Q: What does DFT-PBEsol give for Br1 O6 Sr1 Tl1 [P312] (remark: doubtful)?
A: The static permittivity is 17.9.

Task: estimate the DFT-PBEsol result for YTiTaO6 [P-31c].
Answer: static permittivity 34.8
Measurements on YTiTaO6 (alloy, Pbcn) find a static permittivity of 22.1 (98% dense, microwave post resonator).

Q: What does DFT-PBEsol give for Cl5 Cs2 Sc1 [P4/mmm]?
A: The static permittivity is 7.4.

Q: What does DFT-PBEsol give for BaPbPCl [R3m]?
A: The static permittivity is 12.3.

Q: What does DFT-PBEsol give for C1 N1 Rb1 [Pmmn]?
A: The static permittivity is 4.9.

Task: estimate the DFT-PBEsol result for FrCu3S2 [P-3m1].
Answer: static permittivity 7.2

Task: estimate the DFT-PBEsol result for Mg3 S1 Se2 [P3m1].
Answer: static permittivity 7.2

Q: What does DFT-PBEsol give for Hg1 Li2 S3 Se1 Si1 [Cm]?
A: The static permittivity is 10.6.

Task: estimate the DFT-PBEsol result for Cs1 Ge1 H1 [P2₁/m] (remark: doubtful).
Answer: static permittivity 11.4

Task: estimate the DFT-r2SCAN result for Cl4 Cs2 O2 U1 [C2/m] (+4.5% (010) biaxial strain).
Answer: static permittivity 7.2

Task: estimate the DFT-PBEsol result for RbTlSc2Te4 [P-6m2] (remark: doubtful).
Answer: static permittivity 19.9

Q: What does DFT-PBEsol give for Al1 Cs3 F6 [I4/m]?
A: The static permittivity is 9.1.

Task: estimate the DFT-PBEsol result for O7 P2 Si1 [P6₃/m].
Answer: static permittivity 6.0

Q: What does DFT-PBEsol give for In1 S3 Sb1 Se1 [P1] (remark: doubtful: it relaxed to a cell whose proportions differ from the given one's by over 8%)?
A: The static permittivity is 14.8.

Q: What does DFT-PBEsol give for BaSrSbI [R3m] (remark: doubtful)?
A: The static permittivity is 13.3.

Task: estimate the DFT-r2SCAN result for Lu3 Nb1 O7 [Pnma].
Answer: static permittivity 24.9

Q: What does DFT-r2SCAN give for 4H-ZnS [P63mc] (started as P63mc)?
A: The static permittivity is 8.5.
Experiment gives ZnS (sphalerite, F-43m) a static permittivity of 8.37 (298 K, at 10 kHz).

Task: estimate the DFT-PBEsol result for Be1 Os1 Si1 [I4mm].
Answer: static permittivity 33.2

Q: What does DFT-PBEsol give for Cs2AgAuCl6 [I4/mmm] (+1.6% uniaxial strain along [001]) (remark: doubtful)?
A: The static permittivity is 13.9.

Task: estimate the DFT-PBEsol result for Ge1 P4 Sn1 Sr2 [I4̄] (remark: doubtful).
Answer: static permittivity 21.5

Task: estimate the DFT-PBEsol result for B1 Ge1 Li1 O4 [I4̄] (+0.5% (110) biaxial strain).
Answer: static permittivity 6.6
In experiments on unstrained B1 Ge1 Li1 O4 (I-4), the static permittivity is 6.28 (polycrystal, 97% dense, Hakki-Coleman microwave resonator).

Q: What does DFT-r2SCAN give for Rb2UO4 [I4/mmm]?
A: The static permittivity is 11.2.

Q: What does DFT-PBEsol give for ZnGa2GeO6 [R3]?
A: The static permittivity is 15.2.

Q: What does DFT-PBEsol give for Ca1 Se4 Sr3 [Pm3̄m] (+1.12% [110]/[001] shear strain)?
A: The static permittivity is 12.8.

Q: What does DFT-PBEsol give for Bi1 Cu1 O2 [P2₁/m] (-1.5% (001) biaxial strain) (remark: doubtful)?
A: The static permittivity is 23.8.

Q: What does DFT-PBEsol give for O6 Pb1 Te1 Ti1 [P6̄c2]?
A: The static permittivity is 25.2.

Q: What does DFT-PBEsol give for wurtzite CdS (+2% biaxial (101̄0) strain at constant perpendicular cell length) (remark: doubtful)?
A: The static permittivity is 10.3.
Experiment gives unstrained CdS (P63mc) a static permittivity of 9.1.

Task: estimate the DFT-PBEsol result for Mg1 Te1 [F4̄3m].
Answer: static permittivity 7.9
Measurements on Mg1 Te1 (β, wurtzite, P63mc) find a static permittivity of 6.1.

Task: estimate the DFT-PBEsol result for anatase (TiO₂) (-2% (001) biaxial strain).
Answer: static permittivity 36.2
In the lab, unstrained TiO2 (anatase, I41/amd) shows a static permittivity of 31.

Q: What does DFT-PBEsol give for Ag2 Ba2 O2 S2 Zn1 [I4/mmm] (remark: doubtful)?
A: The static permittivity is 22.8.

Task: estimate the DFT-PBEsol result for As1 Ba1 Cd1 F1 [P4/nmm] ([001] axis strained uniaxially by -0.75%) (remark: doubtful).
Answer: static permittivity 19.2

Task: estimate the DFT-PBEsol result for Bi1 Cl6 Mg1 Rb1 [P312].
Answer: static permittivity 7.4